First-principles data

When tetragonal SnPbTi2O6 (tin lead titanium oxide) (space group I4mm, #107) is calculated with RPA@r2SCAN, the energy of mixing ΔE_mix (reference states: PbTiO3 and SnTiO3, both in space group P4mm) is -5.530 meV per atom.
When a neutral Ti vacancy in Ti2Si3 (space group P63/mmc) (40-atom cell, Si-rich) is calculated with mBEEF (remark: doubtful: it includes the strain energy of another functional's geometry), the formation enthalpy is 2.33 eV.
When Y substituting for Ta in wolframite-type GaTaO4 (space group P2/c) (1 in 4) is calculated with DFT (r2SCAN), the calculated largest gap near EF is 3.812 eV and the calculated energy gap between occupied and unoccupied states is 0.000 eV. Measurements on undoped GaTaO4 (P2/c) find a band gap of 4.61 eV (powder, diffuse reflectance).
We ran DFT (r2SCAN) on HfZr5Al2N2 (space group Amm2) and found that its enthalpy of formation is -1.10 eV/atom.
When WMoS2Te2 (space group Pm) is calculated with DFT (LDA), the volume is 20.3 A^3/atom.
When a neutral In interstitial in RaIn2P2 (space group P63/mmc) (30-atom cell) is calculated with DFT (PBEsol) (remark: doubtful), the total magnetic moment per cell is 0.304 Bohr magnetons and the largest on-site spin moment is 0.006 Bohr magnetons.
When a neutral H interstitial in tetragonal intermetallic BaAu2GaAl (space group I-4m2, #119) (25-atom supercell) is calculated with SOGGA11, the N(E) within ~0.4 eV of EF is 0.489 states/eV per atom.
We ran DFT (r2SCAN) on the (11-20) surface of In2Ga2N3As (space group P3m1) (3.5 Å film) and found that its calculated minimum direct energy gap is 1.984 eV.
We ran optB88-vdW on a neutral Si vacancy (site 4 of 4) in trigonal NbSi4C5 (space group P3m1, #156) (70-atom supercell) and found that its N(E) within ~0.4 eV of EF is 0.296 states/eV per atom.
We ran hybrid DFT (HSE06) on cubic ordered YSe0.75S0.25 (space group Pm-3m, #221) and found that its N(E) within ~0.4 eV of EF is 0.437 states/eV per atom.
We ran DFT (PBEsol) on Zr substituting for Al in chalcopyrite AlAgSe2 (site fraction 1/10) and found that its total magnetic moment per cell is 0.926 Bohr magnetons and its largest on-site spin moment is 0.494 Bohr magnetons.
When Ca2Ag6Zn (space group P-3m1) is calculated with PBEsol+D3 (remark: doubtful: it includes the strain energy of another functional's geometry), the enthalpy of formation is -0.25 eV/atom.
We ran DFT (PBEsol) on a neutral Pd-on-Ni antisite defect (site 1 of 3) in tetragonal intermetallic Hf2PdNi3Al2 (space group P-4m2, #115) (32-atom simulation cell, with respect to the elemental phases) and found that its formation enthalpy is -0.16 eV.
When orthorhombic Al2GaAs2Sb (space group Imm2, #44) is calculated with DFT (PBEsol), the bulk modulus K is 65 GPa.
We ran HSE06+D3(BJ) on AsSeCl (space group P3m1) and found that its electron effective mass is 0.28 m₀.
When the orthorhombic intermetallic NbW2 (100) surface (space group Cmmm, #65) (slab thickness = 8.0 Å) is calculated with DFT (r2SCAN), the specific surface energy is 3.78 J m⁻².